## zincblende GaAs
PET-OMat-S (machine-learned potential) results
HV (empirical estimate): 5.781 GPa
polycrystalline longitudinal sound velocity: 4.672 km/s
polycrystalline shear wave velocity: 2.756 km/s
θD^el: 316.0 K
experiment: Knoop hardness 750 kgf/mm², or 7.35 GPa (50 g load), longitudinal speed of sound 5.2 km/s (cubic), transverse speed of sound 3.35 km/s (300 K), Debye temperature 344 K (0 K)

## zinc-blende GaSb (F-43m)
PBE+D3(BJ) results
HV (empirical estimate): 4.590 GPa
polycrystalline longitudinal sound velocity: 4.071 km/s
polycrystalline shear wave velocity: 2.346 km/s
θD^el: 253.1 K
experiment: Knoop hardness 4.5 GPa, longitudinal speed of sound 4.3 km/s, transverse speed of sound 2.52 km/s, Debye temperature 265.5 K (sphalerite, from elastic constants, from elastic moduli, at 0 K)